Computed values

* Cr5Fe3 (Cmmm): DFT (PBEsol) bulk modulus 255 GPa
* tetragonal Cd3S3SeZn (#123): PET-MAD-S 1.6 (machine-learned potential) bulk modulus 81 GPa
* monoclinic ClCs3F5Rh (#8): PET-MAD-S 1.6 (machine-learned potential) bulk modulus 13 GPa
* trigonal AuBa6Ni (#163): DFT (PBEsol) bulk modulus 14 GPa
* rock-salt SrO (Fm-3m): vdW-DF2 bulk modulus 85 GPa; vs lab value: bulk modulus = 91.2 GPa
* Y2CoNi4Ge3 (P-4m2): PET-OMat-S (machine-learned potential) bulk modulus 125 GPa
* rhombohedral PtRe3S4Te4 (#160): MACE-MPA-0 (machine-learned potential) bulk modulus 44 GPa
* rhombohedral Fe3Mn (#166): MEAM (force field) bulk modulus 165 GPa
* monoclinic S2Se4TaTi2 (#8): rVV10 bulk modulus 40 GPa
* monoclinic As4W (#15): SevenNet-0 (machine-learned potential) (remark: doubtful: it relaxed to a cell whose proportions differ from the given one's by over 8%) bulk modulus 93 GPa
* tetragonal Al6Co3PtRu2 (#123): DFT (r2SCAN) bulk modulus 199 GPa
* trigonal B2GaInN4 (#156): DFT-LDA bulk modulus 229 GPa
* monoclinic AlCuHgSe3 (#8): SG4 bulk modulus 64 GPa
* monoclinic VO2 (vanadium dioxide) (#12): MACE-MPA-0 (machine-learned potential) bulk modulus 150 GPa; vs lab value: VO2 (monoclinic M1, P21/c): bulk modulus = 194 GPa (single crystal, 300 K, single-crystal XRD equation of state)
* Ti2AlC MAX phase (P63/mmc): DFT (r2SCAN) bulk modulus 147 GPa; vs lab value: bulk modulus = 144 GPa (MAX phase)
* tetragonal Al2Ba2InS8V (#111), on the lattice of Sr2VInAl2S8: PET-OMat-S (machine-learned potential) bulk modulus 43 GPa
* orthorhombic Pt3Rh2Zn3 (#21): PET-OMAD-S (machine-learned potential) bulk modulus 213 GPa
* rhombohedral CaH4Ti (#166): DFT (PBEsol) bulk modulus 86 GPa
* orthorhombic Al4AsGa2Sb5 (#25): DFT (r2SCAN) bulk modulus 58 GPa
* monoclinic Fe7Ni3 (#12): MACE-MPA-0 (machine-learned potential) bulk modulus 144 GPa
* tetragonal Bi4HfPt4Zr2 (#121): PET-OMAD-S (machine-learned potential) bulk modulus 104 GPa
* body-centered cubic sodium: MACE-MPA-0 (machine-learned potential) bulk modulus 7 GPa; vs lab value: bulk modulus = 6.5 GPa
* triclinic GeMg4Sb8Sn3 (#1): PET-MAD-S 1.6 (machine-learned potential) bulk modulus 39 GPa
* trigonal AlAsInSb (#156): DFT-LDA bulk modulus 58 GPa